Simulation summary

- fluorite-type CoSi2 in Fm-3m, +1% biaxial strain in the (001) plane: PET-OMat-S (machine-learned potential) cell volume per atom 13 A^3/atom [measured: unstrained CoSi2 (Fm-3m): volume 12.87 Å³/atom (diffraction)]
- wurtzite indium phosphide in P6$_{3}$mc: PBEsol+D3(BJ) cell volume per atom 25 A^3/atom [measured: InP (F-43m): volume 25.41 Å³/atom (diffraction)]
- rhombohedral AgCuAl$_{2}$ in R3m, -1% biaxial strain in the (11-20) plane: EAM (force field) cell volume per atom 16 A^3/atom
- monoclinic CSi$_{11}$ in Cm: MACE-MPA-0 (machine-learned potential) cell volume per atom 19 A^3/atom
- tetragonal CaTl$_{2}$Si$_{2}$ in P4mm, -1% biaxial strain in the (110) plane: PBE cell volume per atom 30 A^3/atom
- monoclinic W$_{2}$Re$_{2}$SSe$_{7}$ in Pm, +2.4% uniaxial strain along [100]: r2SCAN+D3(BJ) cell volume per atom 20 A^3/atom
- orthorhombic Pb$_{2}$ZnF$_{6}$ in Immm: rev-vdW-DF2 cell volume per atom 15 A^3/atom
- orthorhombic HfNiGe$_{2}$Si$_{2}$ in F222, at 3 GPa: PBE cell volume per atom 15 A^3/atom
- monoclinic Hf$_{6}$C$_{5}$ in C2/m, +1.6% biaxial strain in the (001) plane: PBEsol cell volume per atom 14 A^3/atom
- tetragonal TiNb$_{3}$Co$_{4}$ in P4/mmm: MACE-MPA-0 (machine-learned potential) (remark: doubtful: it relaxed to a cell whose proportions differ from the given one's by over 8%) cell volume per atom 14 A^3/atom
- In2PAs in R3m, +3% biaxial strain in the (0001) plane: GFN1-xTB (tight binding) cell volume per atom 28 A^3/atom
- FeNbTe4 in P2/m, at 3 GPa: rev-vdW-DF2 cell volume per atom 24 A^3/atom
- monoclinic ZrTi$_{2}$PtSi$_{4}$ in Pm: revPBE cell volume per atom 16 A^3/atom
- trigonal MoSSe in P3m1: PET-OMAD-S+D3(BJ) (machine-learned potential) cell volume per atom 17 A^3/atom
- monoclinic Zr$_{6}$Al$_{2}$CO in C2/m, +2.4% biaxial strain in the (001) plane: PBEsol cell volume per atom 18 A^3/atom
- CsCl-type HfCo: PBE (remark: not the ground state) cell volume per atom 16 A^3/atom [measured: volume 15.84 Å³/atom (diffraction)]
- rhombohedral Sn$_{3}$SiGe$_{4}$ in R3: GFN1-xTB (tight binding) cell volume per atom 24 A^3/atom
- Cu2AlGaO4 in P-3m1: BLYP cell volume per atom 11 A^3/atom
- CdCuSb in F-43m: PBE+D3 cell volume per atom 21 A^3/atom
- orthorhombic WMoC$_{2}$ in Pmm2: SevenNet-0 (machine-learned potential) cell volume per atom 11 A^3/atom
- beta-cobalt: PBE cell volume per atom 11 A^3/atom [measured: volume 11.13 Å³/atom (diffraction)]
- cubic LaGeAlTiO$_{6}$ in F-43m: SevenNet-0 (machine-learned potential) cell volume per atom 11 A^3/atom
- monoclinic Ir$_{4}$Pd$_{4}$GeSi$_{7}$ in Pm: PBE cell volume per atom 15 A^3/atom
- monoclinic La$_{8}$N$_{4}$Te$_{3}$Se$_{3}$ in Pm: MACE-MPA-0 (machine-learned potential) cell volume per atom 27 A^3/atom